Computed values

compound & symmetry & system & method & remark & result & measured \\
\hline
wurtzite GaN & - & +0.75% biaxial strain in the (0001) plane & PBE0@PBE & - & theoretical smallest direct gap 3.491 eV & unstrained GaN (wurtzite, P63mc): band gap = 3.42 eV \\
cubic PbTiO3 & Pm-3m, No. 221 & started as Pmmm & LDA+U & - & theoretical smallest direct gap 1.949 eV & - \\
InAl5As6 & P3m1, No. 156 & +2.4% shear strain between [1-100] and [11-20] & GGA-PBEsol & doubtful & static dielectric constant 12 & - \\
Al2PCl & R-3m, No. 166 & - & PET-OMAD-S (machine-learned potential) & without LO-TO splitting & highest zone-center phonon 303 cm-1 & - \\
D022 NbPd3 & I4/mmm, No. 139 & +0.8% biaxial strain in the (100) plane & PET-OMat-S (machine-learned potential) & - & energy relative to the unstrained cell 1.218 meV/atom; mean in-plane stress, positive in tension 1.607 GPa & - \\
Hf2ZrCN2 & C2, No. 5 & -1.2% biaxial strain in the (001) plane & GGA-PBE & - & longest distance from Hf to its first shell of neighbours 2.309 Å; strain normal to the (001) plane 0.804 % & - \\
KMnBi & P4/nmm, No. 129 & - & GGA-PBE & - & largest spin moment on one atom 3.843 μB & ordered moment = 4.5 μB (for Mn, give or take 0.1, at 8.5 K, by neutron diffraction, on a powder) \\
Ti2NF2I & Pmmm, No. 47 & on the lattice of Ti2NF2Br & GGA-PBEsol & - & density of states within about 0.2 eV of the Fermi level 0.340 states/eV per atom & - \\
GeSi2N4 & Pm & +3% uniaxial strain along [100] & GGA-PBEsol & - & hole mass (harmonic mean over directions) 1.188 m_e; uniaxial stress, positive in tension 8.110 GPa & - \\
InBGaAl2As5 & R3m, No. 160 & - & GGA-PBEsol & - & formation energy -0.1 eV/atom & - \\
Eu2Pd5Ge4 & Cmce, No. 64 & - & PBE+U & - & formation energy -0.7 eV/atom & - \\
ordered MgTi0.5Hf0.5O3 & R3, No. 146 & - & MACE-MPA-0 (machine-learned potential) & - & formation energy -3.2 eV/atom & - \\
CaGa2 & R-3m & - & DFT-LDA & - & formation energy -0.4 eV/atom & CaGa2 (P63/mmc): formation enthalpy = -116 kJ/mol (give or take 0.05, at 298 K, by liquid-gallium solution calorimetry) \\
InAlO3 & R32, No. 155 & - & GGA-PBE & - & volume 11 Å³/atom & - \\
CeRhHg2In3 & P-4m2 & - & MACE-MPA-0 (machine-learned potential) & - & shear modulus (Hill average) 31.13 GPa; Young's modulus (Hill average) 79.35 GPa; elastic constant C11 99.52 GPa; elastic constant C12 25.30 GPa; elastic constant C13 47.63 GPa; elastic constant C33 88.81 GPa & - \\
ZnBiAlS4 & I-4, No. 82 & - & PET-MAD-S 1.6+D3(BJ) (machine-learned potential) & without LO-TO splitting & highest zone-center phonon 429 cm-1 & - \\